According to r²SCAN, tetragonal CuZn3Ru4V4 (I4mm) has a formation enthalpy of -0.3 eV/atom.
At the r²SCAN level, orthorhombic RuZrSi (Imm2) shows a formation enthalpy of -0.7 eV/atom.
According to HSE, tetragonal Ga2Ir2Mg (P4/mbm) (at p = 6 GPa) has a density of states N(E) averaged over approximately EF ± 0.2 eV of 0.190 states/eV per atom.
According to HSE, monoclinic NiTa2TiSi4 (Pm) has a formation enthalpy of -0.5 eV/atom.
According to r2SCAN+D3(BJ), orthorhombic PdNS2F6 (Cmmm) has a density of states N(E) averaged over approximately EF ± 0.2 eV of 0.274 states/eV per atom.
According to r²SCAN, PdCrSe4 (P2/m) (remark: doubtful: it includes the strain energy of another functional's geometry) has a formation enthalpy of -0.5 eV/atom.
At the PBEsol+DMFT level, FeIrCuZn (F-43m) shows a highest long-lived on-site d-electron moment in the paramagnetic (PM) phase of 2.515 μ_B and a largest instantaneous d-shell moment m_inst of 2.722 μ_B.
At the r2SCAN+D3(BJ) level, OF2 (Pnma) (at 2 GPa) (remark: doubtful) shows a cell length a of 9.335 Å, a b lattice parameter of 2.939 Å, a c-axis length of 5.084 Å, a density ρ of 2.571 g cm⁻³, a nearest-neighbor distance averaged over all atoms of 1.415 Å and a minimum first-shell distance around O of 1.414 Å.
According to HSE, tetragonal Co2SrSiGe (I4mm) (remark: doubtful: a missing or small moment may come from starting with too little spin, or none) has a lowest zone-center optical phonon frequency (negative if imaginary) of 146.7 cm-1.
At the r2SCAN+rVV10 level, orthorhombic Cs4Au2PBi (Amm2) shows a mh* (harmonic average over directions) of 1.002 m0 and a median optical transition energy of 3.374 eV.
According to HSEsol, hexagonal WC (P-6m2) (+2.4% uniaxial strain along [1-100]) has a volume per atom of 10 A^3/atom. Experimentally, unstrained WC (P-6m2) has a volume of 10.32 Å³/atom (diffraction).
At the DFT-LDA level, SiO2 (P21) (+3% shear strain between [100] and [010]) shows an average electron effective mass of 0.66 m0. When SiO2 (amorphous) is measured, the electron mass is 0.5 m_e (film, tunnelling effective mass, thermally grown thin oxide, Fowler-Nordheim tunnelling).
At the r²SCAN level, rhombohedral Pt2VS6 (R-3) (magnetic moments reversed on every other (0001) plane) shows a largest local spin magnetic moment μ_spin of 1.392 μ_B.
At the PET-OMAD-S (machine-learned potential) level, orthorhombic Au3PSe4 (Pmn2_1) shows a volume per atom of 23 A^3/atom.
According to SevenNet-0 (machine-learned potential), hexagonal TaZr3Sb2As2 (P-6m2) has a bulk modulus K of 99 GPa.
According to WC, triclinic MoTaTi2C3 (P-1) (P-1 ordering, 60% unlike pairs) (remark: doubtful: it includes the strain energy of another functional's geometry) has a formation enthalpy of -0.7 eV/atom.